Calculated properties

Ti2FeH2 in I4/mmm
functional: DFT-r2SCAN
maximum magnetic moment on an individual atom: 2.02 μ_B
saturation magnetisation μ_0M_s: 0.00 T
absolute DOS spin polarization at EF: 0.00 %
energetic preference for ferromagnetism over the lowest-lying alternative ordering: -35 meV per magnetic atom

Al2GaN3 in I-4m2
functional: DFT-r2SCAN
average volume per atom: 10.7 Å^3/atom

zircon-type holmium orthoarsenate
functional: DFT-HSE06
remark: 4f moments left out
magnetization M: 0.00 Bohr magnetons per atom

SnK2O2 in P212121
functional: DFT-r2SCAN
average volume per atom: 21.8 Å^3/atom

Fe7Mn2Si3 in P3m1
functional: DFT-r2SCAN
calculated band gap Eg: 0.00 eV

sodium disilicate in I-4c2
functional: DFT-r2SCAN
enthalpy of formation: -2.63 eV/atom
experiment: Na2Si2O5 (phase not stated): formation enthalpy = -595.4 kcal/mol (298 K)

Zr2HfGeO8 in I-42m
functional: DFT-HSE06
calculated direct band gap: 6.08 eV

TlLaTe2 in R-3m
functional: r²SCAN+rVV10
magnetization M: 0.00 Bohr magnetons per atom

CdAuMg in F-43m, (111) surface
functional: DFT-PBEsol
specific surface energy: 0.69 J m⁻²

Cu3NiW2Ti3 in I4mm
functional: DFT-r2SCAN
remark: the magnetic order is undecided
magnetization M: 0.06 Bohr magnetons per atom

Al7MgAg8O16 in C2/m
functional: DFT-r2SCAN
remark: the magnetic order is undecided
maximum magnetic moment on an individual atom: 0.07 μ_B
saturation magnetisation μ_0M_s: 0.03 T
absolute DOS spin polarization at EF: 45 %
energetic preference for ferromagnetism over the lowest-lying alternative ordering: 1 meV per magnetic atom

LiCa2ZnAsTe2 in R3m
functional: DFT-HSE06
average volume per atom: 25.8 Å^3/atom

ordered Zr0.125Ti0.875O2 in C2/m
functional: DFT-r2SCAN
average volume per atom: 11.8 Å^3/atom

KNaLa2V2O8 in P4/nmm
functional: DFT-r2SCAN
average volume per atom: 13.3 Å^3/atom

garnet-type W2Pr3Li3O12, H_i defect
functional: DFT-r2SCAN
remark: 4f moments left out
single-atom hydrogen binding energy in the host: -1.03 eV
effective volume of one added hydrogen atom: 4.3 Å3
change in total magnetic moment of the cell on adding one H atom: 1 μ_B

sulvanite-type Cu3TaS4 in P-43m
functional: DFT-HSE06
calculated band gap Eg: 2.98 eV
experiment: band gap = 2.75 eV (powder, optical measurement)

Si3O3N2 in Ima2
functional: DFT-r2SCAN
G: 75 GPa
Young's modulus: 191 GPa

ordered Hf0.25Ti0.75N in Cmmm
functional: DFT-r2SCAN
mass per unit volume: 7.80 g cm⁻³
energy relative to competing phases: 31 meV per atom
cohesion energy: 6.85 eV/atom
D(EF): 0.41 per eV per atom

Cs3Zr7BCl20 in R-3c
functional: r²SCAN+rVV10
calculated band gap Eg: 1.42 eV

Bi4SeS2 in R-3m
functional: r²SCAN+rVV10
B0: 39 GPa

ordered Ba0.8Ca0.2O in R-3m
functional: r²SCAN+rVV10
average volume per atom: 18.8 Å^3/atom

4H-gallium(III) nitride
functional: DFT-HSE06
calculated direct band gap: 3.10 eV
calculated fundamental gap including spin–orbit effects: 3.09 eV
experiment: GaN (2H, P63mc): band gap = 3.5 eV (2 K, gap at Gamma); GaN (adamantine): band gap = 3.4 eV (300 K)

CaNiAl2 in Cmcm
functional: r²SCAN+rVV10
average volume per atom: 18.4 Å^3/atom

Al4Fe in C2/c
functional: DFT-r2SCAN
mass per unit volume: 3.20 g cm⁻³
energy relative to competing phases: 104 meV per atom
cohesion energy: 3.89 eV/atom
D(EF): 0.33 per eV per atom